Computed values

Calculations on monoclinic Pd3Fe (C2/m, #12) with MACE-MPA-0 (machine-learned potential) yield a bulk modulus of 164 GPa. When Pd3Fe (atomically ordered cubic (Cu3Au type), Pm-3m) is measured, the bulk modulus is 188 GPa (single crystal, high-pressure single-crystal neutron diffraction).
With r2SCAN+D4, we obtain for rhombohedral Bi5Sb3 (R3m, #160) a bulk modulus of 35 GPa.
With MACE-MPA-0 (machine-learned potential), we obtain for orthorhombic TiGeO4 (Cmmm, #65) (at 5 GPa) a bulk modulus of 215 GPa.
Calculations on tetragonal ordered Ge0.75Sn0.25 (P-4m2, #115) with vdW-DF yield a bulk modulus of 42 GPa.
Calculations on tetragonal Y2InN3 (I4/mmm, #139) with PET-OMat-S (machine-learned potential) yield a bulk modulus of 147 GPa.
Calculations on 3R-CuInO2 with MACE-MPA-0+D3(BJ) (machine-learned potential) yield a bulk modulus of 114 GPa.
With SevenNet-l3i5 (machine-learned potential), we obtain for Cu2BrI (Pmc21) (on the lattice of Cu2ClI) a bulk modulus of 59 GPa.
With PBE+D3(BJ), we obtain for Janus SnSSe (P3m1, #156) a bulk modulus of 36 GPa.
Calculations on cubic MnS (Fm-3m, #225) with PET-OMat-S (machine-learned potential) (remark: not the ground state) yield a bulk modulus of 61 GPa. As measured, MnS (Fm-3m) has a bulk modulus of 72 GPa.
With PET-OMat-S (machine-learned potential), we obtain for monoclinic ordered CoPdSi0.5Ge0.5 (Pm, #6) a bulk modulus of 164 GPa.
Calculations on hexagonal NaSr2AsI2 (P-6m2, #187) with DFT-PBEsol yield a bulk modulus of 25 GPa.
Calculations on rhombohedral Sr2BN2Cl (R-3m, #166) with PET-OMAD-S (machine-learned potential) yield a bulk modulus of 49 GPa.
Calculations on rock-salt InN (Fm-3m, #225) with DFT-PBE yield a bulk modulus of 155 GPa. In experiments on InN (Fm-3m), the bulk modulus is 170 GPa.
With DFT-PBEsol, we obtain for Ge a bulk modulus of 68 GPa. Experiment gives Ge (Fd-3m) a bulk modulus of 77 GPa (298 K).
Calculations on orthorhombic LaAlO3 (Imma, #74) with SevenNet-0 (machine-learned potential) yield a bulk modulus of 176 GPa. Measurements on LaAlO3 (rhombohedral perovskite, R-3c) find a bulk modulus of 177 GPa (XRD).
Calculations on Cd3Hg5S8 (P3m1) with Stillinger-Weber (force field) yield a bulk modulus of 66 GPa.
With vdW-DF-cx+U, we obtain for cubic ZrO2 (Fm-3m, #225) a bulk modulus of 252 GPa. In the lab, ZrO2 (cubic, Fm-3m) shows a bulk modulus of 239 GPa (film, nanostructure, nanocrystalline, 5-10 nm grains, stabilizer-free, derived from indentation, nanoindentation).
With DFT-r2SCAN, we obtain for orthorhombic Al3PAs2 (Imm2, #44) a bulk modulus of 81 GPa.
Calculations on Bi3InSeTe5 (Cm) with PET-OMAD-S (machine-learned potential) yield a bulk modulus of 32 GPa.
With PET-MAD-S 1.6 (machine-learned potential), we obtain for trigonal BAlAsSb (P3m1, #156) a bulk modulus of 68 GPa.
Calculations on cubic Ga3BAs4 (P-43m, #215) with RPBE yield a bulk modulus of 67 GPa.
With DFT-PBEsol, we obtain for hexagonal ordered NiAs0.5Sb0.5 (P-6m2, #187) a bulk modulus of 141 GPa.
With MACE-MPA-0 (machine-learned potential), we obtain for monoclinic CuZn3O4 (Cm, #8) a bulk modulus of 123 GPa.
Calculations on HfZrNbN3 (Imm2) with PET-MAD-S 1.6 (machine-learned potential) yield a bulk modulus of 231 GPa.